Relaxed structures from a DFT study of P on O's site in ZrSiO4 (I41/amd)

They can include metastable forms and reference structures, such as a clean host or a free molecule. Learned potentials proposed many of the starting structures, and made any amorphous part.

A periodic cell (O63PSi16Zr16, charge +6, net moment 1 μB), relaxed in HSE06:
96
Lattice="6.6226 -6.6226 5.988 6.6226 6.6226 5.988 -6.6226 -6.6226 5.988" pbc="T T T"
O 1.173 -1.667 2.562
Si 0.129 -1.614 3.761
Zr 3.425 1.448 3.872
O 3.225 -2.908 4.14
O 3.327 -0.525 4.183
O -0.075 -2.854 4.74
O 0.162 -0.423 4.826
Zr -0.055 -4.939 5.271
Si 3.314 -1.747 5.255
O 4.577 -4.774 5.597
O 2.104 -5.066 5.699
O -4.654 -5.008 5.682
O -2.196 -4.822 5.746
O 2.132 1.591 5.728
O 4.56 1.623 5.699
O 2.105 -1.714 6.326
O 4.537 -1.745 6.314
Si 3.364 -4.841 6.645
Zr 6.702 4.854 6.561
Zr 0.039 -1.646 6.716
Zr 6.611 -1.519 6.69
Si -3.457 -4.936 6.774
Si 3.344 1.607 6.785
O 6.362 -6.18 7.097
O 0.03 -3.729 7.122
O -0.065 -6.153 7.192
O 6.673 0.492 7.161
O 6.551 2.912 7.195
O 3.834 -6.228 7.623
O -3.278 -6.132 7.855
O 3.291 -3.818 7.873
O 3.346 0.414 7.857
O 3.337 2.837 7.85
Zr 3.14 -8.441 8.209
Zr -3.316 -8.273 8.224
P 5.327 -6.257 8.179
Si -0.013 -4.914 8.233
Zr 3.302 -1.631 8.223
Si 6.609 1.686 8.273
O -1.208 -1.735 8.616
O 1.228 -1.628 8.614
O 5.422 -1.528 8.571
O -1.239 -8.322 8.696
O 1.163 -8.294 8.681
O 5.401 -7.776 8.69
O 7.895 -1.624 8.66
Si 8.08 -3.385 8.979
O 5.35 -5.237 9.271
O 1.216 -5.009 9.297
O -1.218 -4.843 9.319
O 7.823 1.645 9.348
O 7.994 -4.956 9.402
O 5.396 1.643 9.359
Si 0.022 -1.673 9.674
Si 6.547 -1.514 9.69
Zr 9.914 1.68 9.7
Si -0.042 -8.308 9.787
Zr 3.195 -4.849 9.844
Zr 3.308 1.652 9.778
O 3.239 -7.006 10.037
O 3.306 -9.442 10.117
O 9.548 -2.909 10.083
O 3.357 -2.81 10.139
O 10.011 -0.469 10.118
O 3.351 -0.393 10.169
O 6.845 -3.009 10.299
O -0.056 -7.041 10.8
O 0.089 -2.892 10.759
O -0.026 -0.466 10.754
O 0.025 -9.493 10.91
O 6.559 -0.473 10.881
Zr -0.016 -11.619 11.036
Si 3.292 -8.189 11.165
Zr 0.004 -4.969 11.234
Zr 6.704 -5.023 11.224
Si 9.863 -1.678 11.2
Si 3.353 -1.602 11.227
O 4.542 -4.892 11.602
O 2.093 -4.87 11.667
O 4.539 -8.174 12.233
O 11.111 -1.835 12.244
O 2.105 -8.155 12.277
O 4.559 -1.678 12.307
O 2.117 -1.605 12.276
O 8.67 -1.6 12.325
Si 3.35 -4.866 12.705
Zr 6.571 -1.57 12.833
O 6.655 -3.711 13.018
O 6.605 -6.167 13.108
O 2.877 -10.272 13.829
O 3.336 -6.091 13.774
O 3.306 -3.692 13.8
Zr 3.456 -8.071 14.094
Si 6.63 -4.913 14.132
O 5.414 -4.915 15.217
O 7.833 -4.914 15.236

A periodic cell (O63PSi16Zr16, charge +5), relaxed in HSE06 with forces of up to 0.11 eV/Å left:
96
Lattice="6.6226 -6.6226 5.988 6.6226 6.6226 5.988 -6.6226 -6.6226 5.988" pbc="T T T"
O 1.127 -1.635 2.573
Si 0.066 -1.649 3.776
Zr 3.412 1.608 3.761
O 3.232 -2.897 4.132
O 3.258 -0.473 4.153
O -0.075 -2.904 4.744
O 0.136 -0.474 4.867
Zr -0.009 -4.962 5.238
Si 3.266 -1.695 5.221
O 4.602 -4.889 5.624
O -4.574 -5.037 5.696
O -2.109 -4.97 5.653
O 2.121 -5.043 5.7
O 4.564 1.597 5.674
O 2.113 1.658 5.671
O 2.075 -1.726 6.327
O 4.502 -1.705 6.27
Zr 6.57 -1.576 6.622
Zr 6.698 4.814 6.62
Si -3.323 -4.991 6.744
Si 3.379 -4.883 6.668
Si 3.333 1.604 6.734
Zr 0.003 -1.662 6.769
O 0.021 -3.735 7.129
O 6.728 0.443 7.14
O -0.004 -6.159 7.157
O 6.645 -3.729 7.204
O 6.573 2.865 7.189
O 3.76 -6.256 7.685
O -3.252 -6.206 7.818
O -3.375 -3.754 7.807
O 3.282 0.409 7.815
O 3.371 2.817 7.83
O 3.339 -3.82 7.863
P 5.382 -6.351 8.044
Zr 3.163 -8.462 8.249
Zr -3.324 -8.292 8.234
Si 0.028 -4.931 8.221
Zr 3.275 -1.651 8.204
Si 6.639 1.622 8.252
O 5.388 -1.406 8.534
O -1.244 -8.264 8.652
O 1.167 -8.253 8.653
Si 7.25 -3.685 8.678
O 7.788 -2.014 8.679
O -1.19 -1.627 8.664
O 1.22 -1.606 8.664
O 5.335 -7.884 8.758
O 5.381 -5.368 9.231
O 1.26 -5.007 9.279
O 7.946 -4.954 9.308
O -1.164 -4.916 9.316
O 5.421 1.574 9.322
O 7.839 1.617 9.344
Si -0.049 -8.243 9.728
Si 0.023 -1.593 9.745
Si 6.473 -1.588 9.675
Zr 3.33 1.605 9.746
Zr 9.948 1.635 9.695
Zr 3.247 -4.92 9.838
O 3.3 -9.498 10.147
O 3.207 -7.065 10.105
O 6.393 -3.189 10.122
O 3.361 -2.861 10.133
O 9.962 -2.902 10.149
O 9.936 -0.474 10.158
O 3.321 -0.444 10.15
O -0.004 -9.453 10.794
O -0.038 -7.026 10.784
O 0.061 -2.863 10.779
O 6.662 -0.581 10.867
O 0.004 -0.413 10.886
Zr 0.041 -11.497 11.116
Si 3.279 -8.256 11.224
Zr 0.01 -4.969 11.219
Si 3.349 -1.654 11.22
Si 9.953 -1.697 11.24
Zr 6.677 -5.096 11.271
O 4.544 -4.993 11.627
O 2.105 -4.915 11.66
O 2.081 -8.263 12.326
O 4.531 -8.247 12.281
O 2.129 -1.66 12.294
O 4.583 -1.702 12.27
O 8.711 -1.714 12.321
O 11.172 -1.74 12.343
Si 3.339 -4.972 12.733
Zr 6.594 -1.58 12.822
O 6.644 -3.717 13.027
O 6.643 -6.161 13.143
O 3.31 -6.192 13.807
O 3.325 -3.758 13.799
Zr 3.408 -8.278 14.212
Si 6.641 -4.901 14.169
O 5.434 -4.914 15.254
O 7.846 -4.878 15.269

A periodic cell (O63PSi16Zr16, charge +4, net moment 1 μB), relaxed in HSE06 with forces of up to 0.10 eV/Å left:
96
Lattice="6.6226 -6.6226 5.988 6.6226 6.6226 5.988 -6.6226 -6.6226 5.988" pbc="T T T"
O 1.156 -1.621 2.619
O -1.264 -1.834 2.714
Si -0.011 -1.722 3.748
Zr 3.407 1.631 3.759
O 3.211 -2.876 4.125
O 3.289 -0.449 4.157
O 0.043 -2.912 4.839
O -0.026 -0.475 4.797
Si 3.264 -1.673 5.22
Zr -0.018 -4.96 5.251
O 4.529 -4.787 5.555
O -4.584 -5.034 5.714
O -2.117 -4.965 5.655
O 2.079 -5.043 5.698
O 2.127 1.629 5.684
O 4.574 1.616 5.689
O 2.067 -1.658 6.327
O 4.497 -1.706 6.275
Si 3.336 -4.824 6.639
Zr 6.576 -1.597 6.623
Si 3.347 1.608 6.747
Zr 6.637 4.787 6.742
Si -3.325 -4.983 6.75
Zr -0.007 -1.686 6.769
O -0.018 -6.167 7.166
O 0.021 -3.743 7.169
O 6.672 -3.695 7.154
O 6.708 0.404 7.165
O 6.636 2.806 7.163
O 3.821 -6.164 7.644
P 5.488 -6.04 7.734
O -3.253 -6.195 7.827
O -3.315 -3.75 7.811
O 3.277 -3.774 7.845
O 3.306 0.415 7.832
O 3.338 2.817 7.837
Zr 3.284 -8.447 8.246
Zr -3.331 -8.279 8.235
Si 0.029 -4.951 8.239
Zr 3.251 -1.625 8.224
Si 6.637 1.597 8.26
O 5.363 -1.471 8.568
O -1.221 -8.274 8.653
O 1.21 -8.228 8.654
Si 7.018 -3.79 8.725
O 7.736 -2.075 8.679
O -1.207 -1.629 8.686
O 1.202 -1.607 8.697
O 5.523 -5.068 8.998
O 1.281 -5.03 9.278
O -1.153 -4.93 9.341
O 7.958 -4.917 9.33
O 5.418 1.592 9.328
O 7.84 1.603 9.339
Si -0.01 -8.242 9.72
Si 6.481 -1.6 9.693
Zr 9.938 1.652 9.666
Zr 3.261 -4.91 9.81
Si -0.001 -1.6 9.787
Zr 3.319 1.619 9.762
O 3.334 -7.06 10.079
O 9.902 -0.46 10.139
O 3.242 -9.508 10.174
O 6.385 -3.168 10.242
O 3.336 -2.867 10.152
O 9.954 -2.891 10.156
O 3.302 -0.444 10.169
O 0.013 -9.458 10.781
O -0.023 -7.032 10.789
O 0.039 -2.872 10.815
O 6.661 -0.568 10.866
O -0.025 -0.412 10.927
Zr 0.02 -11.503 11.135
Si 3.297 -8.251 11.219
Zr 0.021 -4.973 11.23
Si 3.324 -1.655 11.245
Si 9.931 -1.675 11.229
Zr 6.711 -5.128 11.297
O 2.132 -4.95 11.636
O 4.566 -4.995 11.585
O 4.533 -8.28 12.291
O 2.093 -8.218 12.318
O 2.106 -1.661 12.323
O 4.574 -1.693 12.28
O 8.714 -1.692 12.325
O 11.157 -1.706 12.315
Si 3.367 -4.98 12.708
Zr 6.613 -1.593 12.834
O 6.658 -6.181 13.143
O 6.659 -3.737 13.051
O 3.34 -6.195 13.786
O 3.341 -3.763 13.778
Zr 3.385 -8.296 14.214
Si 6.649 -4.925 14.183
O 5.433 -4.935 15.252
O 7.845 -4.919 15.286

A periodic cell (O63PSi16Zr16, charge +3), relaxed in HSE06 with forces of up to 0.10 eV/Å left:
96
Lattice="6.6226 -6.6226 5.988 6.6226 6.6226 5.988 -6.6226 -6.6226 5.988" pbc="T T T"
O 1.159 -1.582 2.569
O -1.238 -1.246 2.721
Zr 3.314 1.65 3.728
Si 0.095 -1.551 3.773
O 3.293 -2.893 4.159
O 3.303 -0.458 4.158
O -0.04 -2.822 4.737
O 0.066 -0.36 4.84
Zr -0.006 -4.947 5.237
Si 3.318 -1.676 5.235
O -2.106 -4.954 5.649
O 4.643 -4.914 5.639
O 4.542 1.63 5.643
O -4.551 -5.039 5.665
O 2.16 -5.038 5.694
O 2.112 1.658 5.663
O 2.102 -1.69 6.31
O 4.538 -1.714 6.314
Zr 6.73 4.714 6.526
Si -3.319 -4.975 6.735
Si 3.413 -4.887 6.671
Zr 6.639 -1.669 6.746
Zr -0.001 -1.628 6.728
Si 3.329 1.606 6.72
O -0.002 -6.158 7.127
O 6.641 -3.875 7.111
O 0.027 -3.732 7.127
O 6.623 0.388 7.163
O 6.596 2.8 7.153
P 5.532 -6.589 7.643
O 3.911 -6.257 7.638
O -3.319 -6.185 7.819
O -3.323 -3.755 7.8
O 3.344 0.403 7.802
O 3.317 2.813 7.829
O 3.308 -3.835 7.862
Zr 3.174 -8.449 8.234
Zr -3.295 -8.274 8.242
Si 0.018 -4.948 8.21
Zr 3.32 -1.664 8.214
Si 6.63 1.591 8.248
Si 6.499 -4.741 8.446
O -1.229 -8.266 8.644
O 1.193 -8.248 8.638
O 7.846 -1.668 8.639
O -1.206 -1.647 8.623
O 1.235 -1.614 8.615
O 5.425 -1.72 8.656
O -1.195 -4.966 9.295
O 1.255 -5.04 9.268
O 7.8 -4.944 9.342
O 5.408 1.649 9.309
O 7.837 1.648 9.331
O 5.346 -4.573 9.548
Si -0.027 -8.266 9.716
Si 0.019 -1.633 9.674
Si 6.644 -1.63 9.734
Zr 3.349 1.612 9.736
Zr 9.932 1.627 9.711
Zr 3.271 -4.886 9.894
O 3.324 -9.486 10.127
O 3.259 -7.044 10.085
O 9.91 -2.891 10.134
O 3.359 -0.434 10.129
O 3.249 -2.844 10.164
O 10.01 -0.457 10.193
O 0.063 -2.921 10.694
O 0.027 -9.491 10.775
O -0.019 -7.079 10.811
O 0.024 -0.456 10.807
O 6.614 -0.395 10.786
O 6.719 -2.8 10.861
Zr 0.061 -11.523 11.069
Si 3.306 -8.242 11.201
Zr -0.028 -5.049 11.19
Si 9.958 -1.701 11.235
Si 3.345 -1.624 11.219
Zr 6.637 -4.89 11.323
O 4.493 -4.99 11.73
O 2.061 -4.949 11.683
O 2.091 -8.282 12.279
O 4.527 -8.231 12.27
O 11.156 -1.881 12.331
O 4.543 -1.658 12.3
O 2.123 -1.623 12.283
O 8.749 -1.606 12.338
Zr 6.609 -1.605 12.695
Si 3.271 -4.975 12.781
O 6.636 -6.161 13.144
O 6.644 -3.711 13.155
O 3.259 -6.19 13.847
O 3.265 -3.744 13.826
Zr 3.32 -8.296 14.214
Si 6.634 -4.946 14.197
O 5.422 -4.949 15.267
O 7.861 -4.94 15.266

A periodic cell (O63PSi16Zr16, charge +2, net moment 1 μB), relaxed in HSE06 with forces of up to 0.10 eV/Å left:
96
Lattice="6.6226 -6.6226 5.988 6.6226 6.6226 5.988 -6.6226 -6.6226 5.988" pbc="T T T"
O 1.168 -1.619 2.606
O -1.273 -1.73 2.708
Si -0.001 -1.641 3.738
Zr 3.316 1.66 3.732
O 3.262 -2.867 4.148
O 3.315 -0.438 4.164
O 0.035 -2.857 4.815
O -0.025 -0.4 4.782
Si 3.311 -1.66 5.236
Zr -0.013 -4.953 5.263
O 4.575 -4.765 5.574
O 2.133 -5.051 5.714
O -4.576 -5.042 5.687
O -2.123 -4.952 5.657
O 2.11 1.637 5.658
O 4.539 1.641 5.652
O 2.105 -1.662 6.321
O 4.533 -1.705 6.313
Zr 6.685 4.707 6.633
Si -3.336 -4.969 6.74
Si 3.398 -4.862 6.666
Zr 0.001 -1.65 6.72
Zr 6.641 -1.643 6.727
Si 3.324 1.604 6.724
O -0.019 -6.169 7.143
O 6.7 -3.73 7.129
O 0.022 -3.744 7.156
O 6.61 0.388 7.173
O 6.619 2.767 7.154
P 5.65 -6.372 7.409
O 3.992 -6.217 7.587
O -3.323 -6.173 7.83
O -3.331 -3.744 7.799
O 3.343 0.403 7.809
O 3.297 2.807 7.827
O 3.288 -3.822 7.87
Zr 3.279 -8.441 8.223
Zr -3.312 -8.265 8.248
Si 0.018 -4.963 8.228
Zr 3.315 -1.655 8.23
Si 6.62 1.581 8.266
Si 6.527 -4.664 8.417
O -1.219 -8.279 8.644
O 1.223 -8.24 8.633
O -1.206 -1.663 8.637
O 1.231 -1.637 8.63
O 5.418 -1.703 8.672
O 7.851 -1.633 8.653
O -1.194 -4.962 9.31
O 1.265 -5.05 9.273
O 7.809 -4.912 9.336
O 5.399 1.647 9.324
O 7.832 1.634 9.34
O 5.357 -4.566 9.519
Si 0.001 -8.265 9.702
Si 0.018 -1.652 9.702
Si 6.645 -1.628 9.742
Zr 3.328 1.623 9.744
Zr 9.924 1.652 9.708
Zr 3.292 -4.89 9.881
O 3.32 -7.044 10.068
O 9.893 -2.878 10.126
O 3.336 -0.433 10.144
O 3.261 -9.503 10.154
O 3.25 -2.846 10.181
O 10.015 -0.435 10.186
O 0.063 -2.928 10.734
O 0.042 -9.486 10.765
O -0.014 -7.07 10.799
O 0.021 -0.458 10.809
O 6.611 -0.403 10.805
O 6.722 -2.81 10.86
Zr 0.028 -11.528 11.087
Si 3.31 -8.242 11.193
Zr -0.02 -5.035 11.201
Si 9.954 -1.683 11.22
Si 3.324 -1.624 11.239
Zr 6.636 -4.928 11.294
O 2.077 -4.966 11.675
O 4.504 -4.98 11.721
O 4.527 -8.254 12.271
O 2.099 -8.228 12.278
O 11.17 -1.871 12.282
O 4.535 -1.653 12.309
O 2.105 -1.623 12.306
O 8.767 -1.587 12.339
Zr 6.626 -1.624 12.71
Si 3.282 -4.971 12.774
O 6.639 -6.181 13.127
O 6.653 -3.736 13.145
O 3.277 -6.183 13.841
O 3.266 -3.743 13.822
Zr 3.321 -8.284 14.211
Si 6.636 -4.968 14.191
O 5.418 -4.963 15.255
O 7.852 -4.972 15.271

A periodic cell (O63PSi16Zr16, charge +1), relaxed in HSE06 with forces of up to 0.17 eV/Å left:
96
Lattice="6.6226 -6.6226 5.988 6.6226 6.6226 5.988 -6.6226 -6.6226 5.988" pbc="T T T"
O 1.172 -1.582 2.602
O -1.262 -1.878 2.716
Si -0.018 -1.656 3.72
Zr 3.296 1.645 3.737
O 3.303 -0.47 4.141
O 3.361 -2.917 4.163
O 0.099 -2.859 4.818
O -0.062 -0.411 4.773
Si 3.326 -1.681 5.227
Zr 0.022 -4.94 5.256
O -4.478 -4.998 5.641
O 2.278 -4.97 5.6
O 4.514 1.646 5.632
O -2.053 -4.954 5.668
O 2.084 1.626 5.664
O 4.812 -5.302 6.123
O 2.112 -1.651 6.3
O 4.541 -1.676 6.306
Zr 6.655 4.763 6.628
Si -3.274 -4.974 6.735
Zr 0.014 -1.645 6.707
Zr 6.638 -1.596 6.722
Si 3.307 1.631 6.724
Si 3.299 -5.025 6.833
O 0.055 -6.158 7.143
O 0.047 -3.747 7.14
O 6.619 2.794 7.126
P 5.888 -6.186 7.158
O 6.744 -3.591 7.171
O 6.597 0.424 7.158
O -3.314 -6.188 7.807
O -3.322 -3.763 7.805
O 3.329 -3.764 7.818
O 3.353 0.42 7.802
O 3.293 2.835 7.811
O 3.187 -6.213 7.905
Zr -3.313 -8.269 8.217
Zr 3.319 -8.337 8.244
Si 0.009 -4.952 8.228
Zr 3.327 -1.658 8.228
Si 6.605 1.62 8.238
Si 6.555 -4.619 8.387
O -1.222 -8.25 8.633
O 1.215 -8.292 8.643
O -1.209 -1.679 8.623
O 1.23 -1.653 8.607
O 5.422 -1.647 8.681
O 7.864 -1.583 8.673
O -1.229 -4.975 9.277
O 1.204 -4.95 9.323
O 7.815 -4.907 9.341
O 7.834 1.648 9.296
O 5.415 1.664 9.325
O 5.378 -4.55 9.498
Zr 9.888 1.628 9.627
Si -0.006 -8.267 9.703
Si 0.017 -1.66 9.681
Si 6.649 -1.604 9.748
Zr 3.349 1.641 9.707
Zr 3.287 -4.959 9.79
O 3.257 -2.861 10.149
O 9.899 -2.88 10.12
O 3.331 -0.431 10.143
O 3.252 -9.523 10.161
O 3.363 -7.075 10.162
O 10.001 -0.433 10.16
O 0.018 -2.911 10.735
O -0.012 -9.472 10.784
O 0.003 -7.051 10.778
O 0.036 -0.458 10.756
O 6.634 -0.381 10.813
O 6.711 -2.799 10.857
Zr 0.158 -11.525 11.13
Si 3.322 -8.295 11.225
Zr -0.027 -5.002 11.187
Si 9.933 -1.678 11.212
Si 3.323 -1.647 11.216
Zr 6.604 -4.926 11.275
O 2.066 -4.988 11.644
O 4.5 -4.986 11.683
O 2.107 -8.252 12.301
O 4.54 -8.333 12.295
O 11.146 -1.793 12.275
O 2.108 -1.655 12.292
O 4.535 -1.655 12.294
O 8.733 -1.629 12.305
Si 3.274 -4.98 12.719
Zr 6.644 -1.631 12.718
O 6.578 -6.182 13.148
O 6.59 -3.746 13.158
O 3.287 -6.19 13.799
O 3.259 -3.759 13.789
Zr 3.32 -8.305 14.211
Si 6.592 -4.97 14.221
O 7.856 -4.987 15.246
O 5.396 -4.949 15.341

A periodic cell (O63PSi16Zr16, net moment 1 μB), relaxed in HSE06 with forces of up to 0.34 eV/Å left:
96
Lattice="6.6226 -6.6226 5.988 6.6226 6.6226 5.988 -6.6226 -6.6226 5.988" pbc="T T T"
O 1.259 -1.865 2.703
O -1.216 -1.777 2.655
Si 0.011 -1.683 3.715
Zr 3.318 1.667 3.757
O 3.289 -0.44 4.14
O 3.371 -2.88 4.169
O 0.021 -0.412 4.737
O -0.022 -2.865 4.846
Si 3.32 -1.651 5.227
Zr 0.016 -4.95 5.263
O 4.558 -4.967 5.643
O -4.502 -4.883 5.609
O -2.084 -4.985 5.675
O 2.122 -4.967 5.67
O 2.118 1.631 5.693
O 4.548 1.635 5.655
O 2.1 -1.66 6.293
O 4.532 -1.616 6.306
Zr 6.592 4.667 6.631
Si -3.321 -4.954 6.726
Si 3.353 -4.965 6.732
Zr 0.003 -1.66 6.699
Zr 6.624 -1.624 6.712
Si 3.339 1.64 6.747
O 0.017 -6.179 7.148
O 6.63 2.727 7.145
P 6.867 -6.269 7.234
O 0.009 -3.752 7.155
O 6.569 -3.587 7.202
O 6.638 0.381 7.178
O -3.413 -6.175 7.801
O 3.387 -6.178 7.815
O -3.304 -3.747 7.809
O 3.339 -3.748 7.804
O 3.346 0.432 7.826
O 3.345 2.863 7.811
Zr -3.332 -8.302 8.224
Zr 3.335 -8.285 8.228
Si 0.006 -4.969 8.223
Zr 3.316 -1.657 8.225
Si 6.636 1.566 8.273
Si 6.639 -4.624 8.421
O -1.216 -8.265 8.629
O 1.226 -8.274 8.632
O -1.218 -1.685 8.598
O 1.222 -1.69 8.608
O 5.396 -1.611 8.687
O 7.845 -1.646 8.686
O -1.219 -5.003 9.284
O 1.225 -4.988 9.293
O 5.417 1.626 9.328
O 7.852 1.631 9.331
O 5.394 -4.742 9.431
O 7.864 -4.625 9.469
Si 0.004 -8.276 9.692
Zr 3.314 -4.958 9.74
Si -0.003 -1.683 9.67
Si 6.619 -1.614 9.75
Zr 3.326 1.657 9.729
Zr 9.943 1.652 9.735
O 3.31 -9.489 10.137
O 3.324 -7.058 10.136
O 3.304 -2.871 10.138
O 9.976 -2.87 10.148
O 9.949 -0.439 10.148
O 3.274 -0.436 10.161
O -0.016 -2.954 10.712
O -0.011 -0.486 10.73
O 0 -9.468 10.779
O 0.008 -7.059 10.768
O 6.636 -0.397 10.819
O 6.59 -2.803 10.864
Zr 0.016 -11.547 11.104
Si 3.314 -8.274 11.214
Zr 0.007 -5.038 11.187
Si 3.298 -1.663 11.221
Si 9.935 -1.656 11.217
Zr 6.627 -4.935 11.279
O 2.088 -4.978 11.644
O 4.518 -4.989 11.674
O 2.097 -8.271 12.29
O 4.529 -8.265 12.284
O 2.079 -1.755 12.283
O 11.153 -1.695 12.288
O 4.507 -1.628 12.304
O 8.727 -1.648 12.298
Si 3.299 -4.983 12.732
Zr 6.618 -1.634 12.715
O 6.631 -6.195 13.116
O 6.626 -3.752 13.139
O 3.28 -6.196 13.805
O 3.312 -3.77 13.807
Zr 3.311 -8.279 14.212
Si 6.629 -4.985 14.19
O 5.401 -4.99 15.242
O 7.855 -4.976 15.244

A periodic cell (O63PSi16Zr16, charge -1), relaxed in HSE06 with forces of up to 0.19 eV/Å left:
96
Lattice="6.6226 -6.6226 5.988 6.6226 6.6226 5.988 -6.6226 -6.6226 5.988" pbc="T T T"
P 0.457 0.346 1.24
O 1.271 -1.918 2.731
O -1.223 -1.772 2.656
Si 0.011 -1.677 3.706
Zr 3.301 1.665 3.745
O 3.267 -0.436 4.138
O 3.375 -2.877 4.172
O 0.024 -0.417 4.743
O -0.04 -2.857 4.845
Si 3.311 -1.647 5.223
Zr 0.012 -4.949 5.255
O 4.532 -4.954 5.621
O -4.446 -4.811 5.558
O 4.538 1.632 5.65
O -2.064 -4.971 5.676
O 2.11 -4.966 5.673
O 2.112 1.624 5.697
O 2.094 -1.665 6.293
O 4.522 -1.603 6.304
Zr 6.569 4.736 6.633
Si -3.316 -4.958 6.72
Si 3.349 -4.966 6.727
Zr -0.003 -1.659 6.697
Zr 6.618 -1.635 6.715
Si 3.335 1.638 6.746
O 6.622 2.752 7.131
O 0.012 -6.178 7.159
O 0.01 -3.75 7.162
O 6.531 -3.588 7.21
O 6.639 0.391 7.171
O -3.274 -6.179 7.8
O 3.362 -6.176 7.813
O -3.322 -3.752 7.811
O 3.336 -3.745 7.796
O 3.341 0.429 7.824
O 3.333 2.863 7.807
Zr -3.347 -8.301 8.214
Zr 3.335 -8.28 8.223
Si 0.004 -4.966 8.232
Zr 3.314 -1.655 8.228
Si 6.639 1.591 8.256
Si 6.633 -4.693 8.388
O -1.222 -8.281 8.638
O 1.223 -8.278 8.643
O -1.225 -1.687 8.597
O 1.218 -1.686 8.61
O 5.388 -1.596 8.686
O 7.839 -1.646 8.684
O -1.216 -4.982 9.3
O 1.228 -4.984 9.296
O 5.421 1.638 9.317
O 7.854 1.642 9.321
O 5.393 -4.766 9.431
O 7.841 -4.602 9.489
Si -0.002 -8.287 9.705
Zr 3.325 -4.958 9.737
Si -0.009 -1.687 9.67
Si 6.612 -1.615 9.749
Zr 3.33 1.667 9.73
Zr 9.953 1.657 9.734
O 3.326 -9.47 10.117
O 3.319 -7.049 10.142
O 3.324 -2.872 10.12
O 9.965 -2.872 10.144
O 9.935 -0.442 10.146
O 3.266 -0.439 10.173
O -0.02 -2.949 10.708
O -0.025 -0.489 10.728
O -0.001 -9.476 10.795
O 0 -7.057 10.769
O 6.636 -0.394 10.814
O 6.57 -2.795 10.871
Zr 0.019 -11.582 11.176
Si 3.31 -8.271 11.21
Zr 0.006 -5.02 11.198
Si 3.306 -1.679 11.22
Si 9.914 -1.66 11.215
Zr 6.628 -4.923 11.268
O 2.092 -4.972 11.645
O 4.52 -4.986 11.677
O 2.094 -8.275 12.288
O 4.521 -8.267 12.284
O 2.107 -1.84 12.283
O 11.123 -1.705 12.288
O 4.52 -1.635 12.298
O 8.705 -1.649 12.294
Si 3.3 -4.982 12.734
Zr 6.608 -1.634 12.726
O 6.629 -6.198 13.119
O 6.628 -3.755 13.149
O 3.276 -6.205 13.797
O 3.337 -3.778 13.817
Zr 3.301 -8.283 14.212
Si 6.627 -4.991 14.204
O 5.395 -5.008 15.247
O 7.854 -4.989 15.256

A periodic cell (O63PSi16Zr16, charge +7), relaxed in DD-RSH-CAM with forces of up to 0.20 eV/Å left:
96
Lattice="6.6226 -6.6226 5.988 6.6226 6.6226 5.988 -6.6226 -6.6226 5.988" pbc="T T T"
O 1.163 -1.671 2.56
Si 0.126 -1.611 3.756
Zr 3.467 1.353 3.885
O 3.238 -2.926 4.141
O 3.318 -0.575 4.17
O -0.069 -2.843 4.74
O 0.179 -0.433 4.824
Zr -0.061 -4.937 5.263
Si 3.308 -1.777 5.252
O 4.577 -4.797 5.588
O 2.118 -5.058 5.691
O -4.696 -4.951 5.732
O 2.153 1.544 5.729
O 4.568 1.589 5.706
O -2.243 -4.817 5.756
O 2.115 -1.733 6.326
O 4.529 -1.719 6.299
Si 3.374 -4.85 6.64
Zr 6.573 -1.409 6.623
Zr 6.718 4.864 6.554
Zr 0.052 -1.665 6.7
Si -3.488 -4.907 6.808
Si 3.35 1.596 6.789
O 6.338 -6.191 7.101
O 0.006 -3.743 7.112
O -0.054 -6.152 7.168
O 6.672 0.516 7.166
O 6.551 2.917 7.179
O 3.844 -6.215 7.638
O 3.328 2.832 7.839
O -3.307 -6.122 7.864
O 3.316 -3.822 7.856
O 3.363 0.417 7.869
Zr 3.128 -8.449 8.22
Zr -3.322 -8.291 8.204
P 5.321 -6.268 8.186
Si -0.01 -4.925 8.217
Zr 3.286 -1.626 8.223
Si 6.601 1.717 8.272
O 5.439 -1.595 8.541
O 7.845 -1.849 8.602
O -1.206 -1.707 8.592
O 1.215 -1.642 8.6
O -1.24 -8.311 8.681
O 1.146 -8.306 8.678
O 5.404 -7.761 8.705
O 5.355 -5.256 9.274
O 1.211 -4.985 9.282
O -1.205 -4.877 9.314
Si 8.286 -3.326 9.281
O 7.809 1.661 9.339
O 8.015 -4.884 9.431
O 5.397 1.669 9.358
Si 0.015 -1.668 9.655
Si 6.528 -1.568 9.68
Zr 9.898 1.684 9.696
Si -0.055 -8.308 9.773
Zr 3.193 -4.837 9.836
Zr 3.309 1.656 9.791
O 3.224 -7.007 10.027
O 3.284 -9.433 10.114
O 3.362 -2.796 10.129
O 9.973 -0.485 10.092
O 9.607 -2.912 10.207
O 3.339 -0.392 10.171
O 6.914 -2.989 10.394
O 0.058 -2.873 10.744
O -0.013 -0.472 10.738
O -0.067 -7.026 10.776
O 6.571 -0.488 10.823
O 0 -9.462 10.921
Zr -0.026 -11.645 11.001
Si 3.274 -8.18 11.146
Zr 0.009 -4.924 11.207
Si 3.353 -1.599 11.219
Si 9.89 -1.615 11.244
Zr 6.698 -5.055 11.253
O 4.526 -4.892 11.599
O 2.093 -4.859 11.65
O 4.521 -8.161 12.209
O 2.095 -8.139 12.261
O 11.127 -1.778 12.266
O 4.557 -1.67 12.293
O 2.127 -1.619 12.268
O 8.688 -1.564 12.341
Si 3.338 -4.858 12.692
Zr 6.569 -1.569 12.825
O 6.658 -3.728 13.024
O 6.61 -6.17 13.104
O 3.308 -6.081 13.755
O 3.304 -3.699 13.792
O 2.877 -10.257 13.907
Zr 3.478 -8.046 14.026
Si 6.631 -4.922 14.128
O 5.417 -4.934 15.204
O 7.821 -4.923 15.238
